| formula | symmetry | case | lab value | method | remark | result |
|---|---|---|---|---|---|---|
| σ-Ta2Al | - | temp. 600 K | - | r²SCAN | - | frequency below which heat is carried in 100 nm grains (50%) 80 cm-1; frequency below which heat is carried in 100 nm grains (90%) 161 cm-1 |
| 4H-strontium manganese trioxide | P63/mmc | - | SrMnO3 (Pm-3m): highest zone-centre phonon = 508 cm⁻¹ (polycrystal, 95.8% dense, 80 K, Raman) | r2SCAN+U | has imaginary modes; without LO-TO splitting | top optical phonon 829 cm⁻¹ |
| MnHfSb2O8 | Cmmm | at 600 K | - | r2SCAN+U | - | lattice thermal conductivity within one 100 nm grain (a) 7.1 W/(m K); lattice thermal conductivity within one 100 nm grain (b) 4.8 W/(m K); lattice thermal conductivity within one 100 nm grain (c) 7.2 W/(m K) |
| Ni5(SeO3)4Br2 | P-1 | - | - | r2SCAN+U | - | rms displacement along one axis at 298 K (Ni) 0.089 Å; rms displacement along one axis at 298 K (Se) 0.082 Å; rms displacement along one axis at 298 K (Br) 0.128 Å; rms displacement along one axis at 298 K (O) 0.098 Å |